{"compound": "trigonal Ga2Co2Ge", "space_group": "P-3m1, no. 164", "method": "SevenNet-0 (machine-learned potential)", "average volume per atom [Å³ per atom]": 13.7}
{"compound": "CsPbCl3", "space_group": "Cmcm", "experimental value": "CsPbCl3 (Pm-3m): volume 35.22 Å³/atom (diffraction)", "method": "DFT (r2SCAN)", "average volume per atom [Å³ per atom]": 34.2}
{"compound": "hexagonal Hf3Si5", "space_group": "P-62m, no. 189", "method": "MS0", "average volume per atom [Å³ per atom]": 16.1}
{"compound": "monoclinic Sn2CdPbSe4", "space_group": "P2/m, no. 10", "method": "GAM", "average volume per atom [Å³ per atom]": 29.8}
{"compound": "tetragonal AuCoBa2N", "space_group": "P4/mmm, no. 123", "system": "under 1.5 GPa", "method": "hybrid DFT (HSE06)", "average volume per atom [Å³ per atom]": 22.8}
{"compound": "cubic SnCuIr2", "space_group": "Fm-3m, no. 225", "method": "r2SCAN+D3(BJ)", "average volume per atom [Å³ per atom]": 14.6}
{"compound": "ZnSn2O5", "space_group": "Cmcm", "method": "DFT (PBEsol)", "average volume per atom [Å³ per atom]": 13.1}
{"compound": "Li2ZnBr2Cl2", "space_group": "Cmm2", "method": "PET-OMAD-S+D3(BJ) (machine-learned potential)", "average volume per atom [Å³ per atom]": 22.8}
{"compound": "rhombohedral BiTaLi2O6", "space_group": "R3, no. 146", "method": "SevenNet-l3i5+D3(BJ) (machine-learned potential)", "average volume per atom [Å³ per atom]": 11.2}
{"compound": "LiYPtPb", "space_group": "F-43m", "method": "PET-OMat-S+D3(BJ) (machine-learned potential)", "average volume per atom [Å³ per atom]": 19.1}
{"compound": "trigonal NiPTe", "space_group": "P3m1, no. 156", "method": "DFT-LDA", "average volume per atom [Å³ per atom]": 16.9}
{"compound": "zinc aluminate spinel", "space_group": "Fd-3m, no. 227", "system": "-2% equibiaxial strain in (110)", "experimental value": "unstrained ZnAl2O4 (Fd-3m): volume 9.44 Å³/atom (diffraction)", "method": "PET-MAD-S 1.6 (machine-learned potential)", "average volume per atom [Å³ per atom]": 9.2}
{"compound": "orthorhombic Pd2V", "space_group": "Immm, no. 71", "experimental value": "volume 14.18 Å³/atom (diffraction)", "method": "AM05", "average volume per atom [Å³ per atom]": 13.8}
{"compound": "Ti4TaV3Mn2", "space_group": "Amm2", "system": "+3% uniaxial strain along [100]", "method": "DFT (r2SCAN)", "average volume per atom [Å³ per atom]": 14.7}
{"compound": "monoclinic AlY2N", "space_group": "C2/m, no. 12", "method": "DFT (r2SCAN)", "average volume per atom [Å³ per atom]": 20.2}
{"compound": "tetragonal ZnCd2STe2", "space_group": "I-4m2, no. 119", "method": "PET-OMAD-S+D3(BJ) (machine-learned potential)", "average volume per atom [Å³ per atom]": 27.8}
{"compound": "cubic magnesia (MgO)", "space_group": "Fm-3m, no. 225", "system": "uniaxial [111] strain of +0.5%", "experimental value": "unstrained MgO (Fm-3m): volume 9.34 Å³/atom (diffraction)", "method": "hybrid DFT (HSE06)", "average volume per atom [Å³ per atom]": 9.3}
{"compound": "white elemental phosphorus", "space_group": "P-1, no. 2", "system": "under 0.5 GPa", "experimental value": "P (P-1) at ambient pressure: volume 26.47 Å³/atom (158 K, diffraction)", "method": "r2SCAN+D3(BJ)-ATM", "average volume per atom [Å³ per atom]": 25.0}
{"compound": "tetragonal Ir4TiMg3", "space_group": "P4/mmm, no. 123", "method": "DFT (r2SCAN)", "average volume per atom [Å³ per atom]": 14.6}
{"compound": "monoclinic SnTiSe2Te2", "space_group": "C2/m, no. 12", "method": "optB88-vdW", "average volume per atom [Å³ per atom]": 29.5}
{"compound": "monoclinic Ge7C", "space_group": "Cm, no. 8", "method": "hybrid DFT (HSE06)", "average volume per atom [Å³ per atom]": 19.9}
{"compound": "BiO2", "space_group": "C2/c", "system": "-0.8% uniaxial strain along [100]", "experimental value": "unstrained BiO2 (C2/c): volume 13.98 Å³/atom (diffraction)", "method": "PET-OMat-S (machine-learned potential)", "average volume per atom [Å³ per atom]": 14.8}
{"compound": "Sr4SbPBr2", "space_group": "I-4m2", "system": "at 4 GPa", "method": "hybrid DFT (HSE06)", "average volume per atom [Å³ per atom]": 30.7}
{"compound": "La2P", "space_group": "Pnnm", "method": "WC", "average volume per atom [Å³ per atom]": 31.7}
{"compound": "trigonal Zn3Ir2", "space_group": "P-3m1, no. 164", "method": "DFT (PBEsol)", "average volume per atom [Å³ per atom]": 15.4}
{"compound": "tetragonal lithium strontium orthosilicate (Li2SrSiO4)", "space_group": "I-42m, no. 121", "method": "HISS", "average volume per atom [Å³ per atom]": 11.0}
{"compound": "trigonal ZnHgBe2S4", "space_group": "P3m1, no. 156", "method": "PET-OMat-S+D3(BJ) (machine-learned potential)", "average volume per atom [Å³ per atom]": 17.9}
{"compound": "orthorhombic B5N4P", "space_group": "Imm2, no. 44", "method": "PET-OMat-S (machine-learned potential)", "average volume per atom [Å³ per atom]": 7.0}
{"compound": "BaSrCa2Li", "space_group": "P4/mmm", "method": "r2SCAN+SOC", "average volume per atom [Å³ per atom]": 48.2}
{"compound": "orthorhombic ordered Ta0.25Nb0.75", "space_group": "Cmcm, no. 63", "method": "vdW-DF-cx", "average volume per atom [Å³ per atom]": 17.7}
{"compound": "tetragonal Cd2MgS3", "space_group": "I-4m2, no. 119", "method": "DFT (PBEsol)", "average volume per atom [Å³ per atom]": 24.0}
{"compound": "trigonal BiCdRbI6", "space_group": "P312, no. 149", "method": "PBEsol+D3", "average volume per atom [Å³ per atom]": 43.0}